DFT results

Formula & Symmetry & System & Functional & Remark & Result & experiment \\
\hline
SiO2 & P6_222, no. 180 & (0001) in-plane biaxial strain of +3% & HSE06@PBE & - & theoretical minimum direct band gap 7.678 eV & unstrained SiO2 (P42/mnm): optical gap 8.75 eV (single crystal, 290 K, optical absorption threshold) \\
AgI & - & sheet & PBEsol+D3(BJ) & - & ionization potential (IP) 5.48 eV & - \\
BiInSe3 & - & sheet & DFT-PBEsol & without LO-TO splitting & top zone-centre optical mode 197 1/cm & - \\
HgSO4 & Pmn2_1, no. 31 & - & DFT-PBEsol & - & average volume per atom 12.9 Å^3/atom & volume 12.65 Å³/atom (diffraction) \\
NbMo3S8 & Pmm2, no. 25 & (010) in-plane biaxial strain of -1.2% & r2SCAN+D3(BJ) & - & unit-cell parameter a 3.176 Å; lattice parameter b 12.21 Å; c-axis lattice parameter 5.504 Å; density ρ 4.956 g/cm3; mean distance to the closest neighbouring atom 2.402 Å; shortest S–neighbor distance in the first coordination shell 2.399 Å & - \\
fresnoite-type V3Tl2O8 & - & - & DFT-r2SCAN & - & net magnetic moment μ 0.08 μB per atom & - \\
CaTiB4C4 & P4/m, no. 83 & - & MACE-MPA-0 (machine-learned potential) & - & average volume per atom 9.3 Å^3/atom & - \\
Sc2Ge2Te5 & P-3m1 & +2% uniaxial strain along [1-100] & rev-vdW-DF2 & - & average Poisson strain -0.475 % & - \\
Mg3Zn2CdO6 & Pm, no. 6 & uniaxial strain ε = -0.8% along [010] & DFT-r2SCAN & - & unit-cell parameter a 5.699 Å; lattice parameter b 3.249 Å; c-axis lattice parameter 8.099 Å; density ρ 4.563 g/cm3; mean distance to the closest neighbouring atom 1.983 Å; shortest Mg–neighbor distance in the first coordination shell 1.946 Å & - \\
orthorhombic MgGeN2 & - & +3% uniaxial deformation along [010], cell otherwise fixed & GLLB-SC & - & mh* (harmonic average over directions) 0.663 m_e & - \\
SnSbCl & P3m1, no. 156 & P = 4 GPa & r2SCAN+D3(BJ) & doubtful & DOS within ~0.2 eV of EF 0.175 states/eV per atom & - \\
PdPt3Te4 & Cm, no. 8 & (010) in-plane biaxial strain of +2% & DFT (LDA) & - & average volume per atom 22.6 Å^3/atom & - \\
BaPbSn2O6 & Amm2, no. 38 & (001) in-plane biaxial strain of -0.5% & PBE+D3(BJ) & doubtful & mh* (harmonic average over directions) 1.415 m_e & - \\
w-BN & - & (11-20) biaxial strain, ε∥ = +1.6%, ε⊥ = 0 & GLLB-SC & - & mh* (harmonic average over directions) 0.834 m_e & - \\
PbZrO3 & Amm2, no. 38 & +3.38% [001]/[010] shear strain & DFT-PBE & - & mean distance to the closest neighbouring atom 2.109 Å; shortest Pb–neighbor distance in the first coordination shell 2.388 Å; distance from lead to the furthest atom in its first coordination sphere 2.711 Å & - \\
In5GaP6 & P31m, no. 157 & - & DFT-PBE & doubtful & average ε∞ 11.04 & - \\